Simulation summary

ordered Cd₀.₂₅Zn₀.₇₅S in P3m1, (112̄0) facet, thickness t = 9.8 Å by HSE06@PBE → ionization potential 6.9 eV
Li₃Zn in Fm3̄m, As substitutional on Zn (As_Zn), sublattice concentration 1/8 by PBEsol → substitution energy -2.2 eV
InSe₄Ta₄Te₄ in F4̄3m, (001) facet, thickness t = 16.8 Å by PBE → surface energy 0.2 J/m²
ScZnInO4 in R3m, neutral O vacancy (next to 1 Sc and 3 Zn), 28-atom cell by PBEsol → mean outward shift of the defect site's first shell of neighbours -0.064 Å, largest shift of a host atom 0.174 Å
hcp Al, (101̄1) facet, thickness t = 10.9 Å by PBEsol → surface energy 1.0 J/m² [experimental value: Al (fcc, Fm-3m): mean surface energy = 1.14 J/m²]
CoGeNiSi₃ in R3m, Pt substitutional on Ni (Pt_Ni), sublattice concentration 1/4 by PET-OMat-S (machine-learned potential) → substitution energy -0.1 eV
hcp Co in P6₃/mmc, (0001) facet, thickness t = 13.9 Å by SevenNet-0 (machine-learned potential) → surface energy 1.8 J/m² [experimental value: Co (β (HCP), P63/mmc): mean surface energy = 2.1 J/m²]
ordered W₀.₅Mo₀.₅Se₂ in P6̄m2 by LDA → calculated widest gap near the Fermi level 0.802 eV, calculated gap between filled and empty levels 0.802 eV [experimental value: W0.5Mo0.5Se2 (monolayer, P63/mmc): optical gap = 1.57 eV (monolayer, 300 K, photoluminescence)]
HfZrS4 in C2/m, sheet, 2 layers by HSE06@PBE → calculated band gap 2.2 eV
Br₅Cl₃Cs₁₂O₂ in R32 by PBEsol → volume 40 Å³ per atom
TiFeSb4 in I422, (100) surface, 6.6 Å film by PBE → density of states within about 0.2 eV of the Fermi level 0.855 states/eV per atom, spin polarisation near the Fermi level -16.84 %, largest spin moment on one atom 2.034 μB
AsGa₃P₂ in P3m1, (112̄0) facet, thickness t = 7.7 Å by LDA → electron affinity 4.4 eV
COTi₂ in R3̄m, (112̄0) facet, thickness t = 6.0 Å by RPBE → density of states within about 0.2 eV of the Fermi level 0.569 states/eV per atom
KNaTaAsO6 in F-43m by r2SCAN (remark: doubtful) → hole mass (harmonic mean over directions) 1.405 m_e
ordered In₀.₇₅Al₀.₂₅N in Cm by PBE0@PBE → calculated band gap 2.0 eV
purple plague (AuAl2) in Fm-3m by r2SCAN → volume 18 Å³ per atom [experimental value: volume = 18.00 Å³/atom (diffraction)]
CMoSZr in P6̄m2 by PET-OMAD-S (machine-learned potential) → formation energy -0.9 eV per atom
LiAg in I41/amd by PBE+D4 → density of states within about 0.2 eV of the Fermi level 0.323 states/eV per atom, mean Fermi velocity 8.855 10⁵ m/s
CoFe₃ in Immm by PET-OMat-S (machine-learned potential) (remark: without LO-TO splitting) → highest zone-center phonon frequency 301 cm⁻¹
tetragonal PSn, (100) facet, thickness t = 7.7 Å by PBE → work function 4.6 eV
Cu₃ScSe₃ in R3̄, neutral Se self-interstitial (Seᵢ), 28-atom cell, chemical potentials of the pure elements by LAK (remark: doubtful: it includes the strain energy of another functional's geometry) → formation energy 3.4 eV
IrSi₂Ti in P2₁/m, (001) facet, thickness t = 12.0 Å by WC (remark: doubtful: it includes the strain energy of another functional's geometry) → surface energy 2.0 J/m²
CsYCdTe2Se in Cmcm by rSCAN (remark: doubtful: it includes the strain energy of another functional's geometry) → energy of mixing from CsYCdSe3 and CsYCdTe3 in the Cmcm structure 2.455 meV/atom
Y2SSe2 in P-6m2, neutral Se-on-S antisite, under -1% of biaxial strain in the (0001) plane (on the ordered crystal's own axes), 35-atom cell by PBEsol → mean outward shift of the defect site's first shell of neighbours 0.093 Å, largest shift of a host atom 0.138 Å
GaInN₃Sc in P3m1 by HSEsol → calculated widest gap near the Fermi level 2.818 eV, calculated gap between filled and empty levels 2.818 eV
GeSiTa in I4mm by r2SCAN+SOC → density of states within about 0.4 eV of the Fermi level 0.248 states/eV per atom
Cu₂O in Cmme, neutral vacant Cu site (Va_Cu) (site 1 of 2), +2.4% biaxial strain in the (110) plane, 24-atom supercell by PBE → mean outward shift of the defect site's first shell of neighbours -0.060 Å, largest shift of a host atom 0.071 Å
ilmenite CdO₃Sn, (0001) facet, thickness t = 20.0 Å by PBEsol → ionization potential 6.4 eV
trigonal Te by PBEsol → volume 32 Å³ per atom [experimental value: volume = 34.00 Å³/atom (diffraction)]
TaTiSi4 in F222 by PBEsol → formation energy -0.6 eV per atom
CuScTe₂ in P3m1 by PBE → formation energy -0.8 eV per atom
Si₃Ti₃V₂ in P6₃/mcm, Mn substitutional on vanadium (Mn_V), sublattice concentration 1/8 by LDA → lattice constant a 7.202 Å, lattice constant c 4.832 Å, mean distance from the doped site to its 8 nearest neighbours 2.451 Å, change in volume per atom -0.982 %